{"compound": "ordered NiSi0.25Ge0.75", "space_group": "Pm", "system": "[010] axis strained uniaxially by +1%", "method": "PET-OMat-S (machine-learned potential)", "average volume per atom [Å³ per atom]": 13.3}
{"compound": "BaAg4La", "space_group": "F-43m", "method": "DFT-PBE", "DOS within ~0.2 eV of EF [states/eV per atom]": 0.857}
{"compound": "Ga5InN6", "space_group": "P4/mmm", "method": "PET-MAD-S 1.6 (machine-learned potential)", "Voigt–Reuss–Hill shear modulus [GPa]": 132.5, "Young's modulus E in the Hill approximation [GPa]": 334.2, "elastic tensor component C11 [GPa]": 451.6, "elastic tensor component C12 [GPa]": 68.41, "elastic tensor component C13 [GPa]": 180.0, "elastic tensor component C33 [GPa]": 339.4}
{"compound": "MgCo3Ni3Sn6 intermetallic", "space_group": "Cmm2", "system": "(001) biaxial strain, ε = +0.8%", "method": "DFT-PBE", "DOS within ~0.4 eV of EF [states/eV per atom]": 0.587, "spin polarisation of the electronic states near the Fermi level [%]": -8.50, "largest local spin magnetic moment μ_spin [μB]": 0.661}
{"compound": "CrNiSb", "space_group": "P-62m", "method": "PET-OMat-S (machine-learned potential)", "average volume per atom [Å³ per atom]": 16.3}
{"compound": "ferroelectric sodium nitrite", "system": "[010] axis strained uniaxially by +2%", "method": "DFT-PBE", "softest optical mode frequency at q = 0 (negative if unstable) [cm⁻¹]": 120.4, "mean electronic dielectric constant ε∞": 2.197, "zero-frequency electronic refractive index (directional average)": 1.482, "experiment": "unstrained NaNO2 (Imm2): refractive index 1.344 (single crystal, least principal value, typical value)"}
{"compound": "strontium zirconium titanium oxide (Sr2ZrTiO6)", "space_group": "P4mm", "system": "P = 2 GPa", "method": "DFT-PBEsol", "CBM effective mass [m_0]": 0.62}
{"compound": "HfO2", "space_group": "C2/m", "system": "+1.6% biaxial strain in the (100) plane, other dimensions held", "method": "HSE06@PBE", "calculated direct gap Eg,dir [eV]": 6.965, "experiment": "unstrained HfO2 (monoclinic, P21/c): smallest direct gap 5.61 eV (powder, 300 K, diffuse reflectance)"}